Simulation summary

r2SCAN+rVV10 run on Rb3K4NaBr8 (space group R-3m) finished: calculated band gap = 4.8 eV
r2SCAN+rVV10 run on trigonal Y2Sc4Se9 (space group P-3c1) finished: field gradient Vzz (Y) = 0.76 ×10²¹ V/m², field gradient's asymmetry (Y) = 0.00
r2SCAN+U shifted to the HSE06 gap run on trigonal Sr3Fe2MoO9 (space group P-3m1) finished: refractive index at 589 nm (across c) = 2.38, refractive index at 589 nm (along c) = 2.37
DFT (r2SCAN) run on monoclinic Pd2Pt4Ag (space group C2/m) finished: interband ε2 (0.5 eV) = 225, interband ε2 (0.75 eV) = 109, interband ε2 (1 eV) = 62, interband ε2 (1.25 eV) = 45, interband ε2 (1.5 eV) = 34, interband ε2 (2 eV) = 20
DFT (r2SCAN) run on triclinic Cd2P2O7·2H2O (space group P-1) finished: electron density of states mass = 0.47 m_e, effective density of conduction states at 300 K = 8.1e+18 per cm³, distance to the next conduction band = 2.11 eV, hole mass = 13 m_e, hole density of states mass = 12 m_e, effective density of valence states at 300 K = 1e+21 per cm³
DFT (r2SCAN) run on cubic HfFe4Ir (space group F-43m) finished: states at the Fermi level = 0.68 per eV per atom
DFT (r2SCAN) run on AgSbS2 (space group Pnma) finished: volume = 24 Å³ per atom [observed: AgSbS2 (C2/c): volume 23.17 Å³/atom (diffraction)]
r2SCAN+rVV10 run on monoclinic Rb3CeU2Se6 (space group C2/m) finished: energy above hull = 0.0 meV/atom, cohesive energy = 4.68 eV/atom, density = 5.75 g/cm³, formation energy with spin-orbit coupling = -1.735 eV/atom
DFT (r2SCAN) run on hexagonal Y3RuAl3Sn2 (space group P-62m) finished: states at the Fermi level per eV per atom of its element (Y 4d) = 0.45, states at the Fermi level per eV per atom of its element (Ru 4d) = 0.28, states at the Fermi level per eV per atom of its element (Al 3p) = 0.15, states at the Fermi level per eV per atom of its element (Sn 5s) = 0.003, states at the Fermi level per eV per atom of its element (Sn 5p) = 0.15
hybrid DFT (HSE06) run on cubic Ba2NdNbO6 (space group Fm-3m) (remark: 4f levels left out) finished: calculated least direct gap = 4.45 eV
hybrid DFT (HSE06) run on tetragonal Cu2MnTiS4 (space group I-42m) finished: calculated least direct gap = 1.93 eV
DFT (r2SCAN) run on monoclinic Ba6Ag2AuO (space group P2_1/c) finished: mean Bader basin volume (Ba) = 35.3 Å³, mean Bader basin volume (Ag) = 51.1 Å³, mean Bader basin volume (Au) = 43.2 Å³, mean Bader basin volume (O) = 18.6 Å³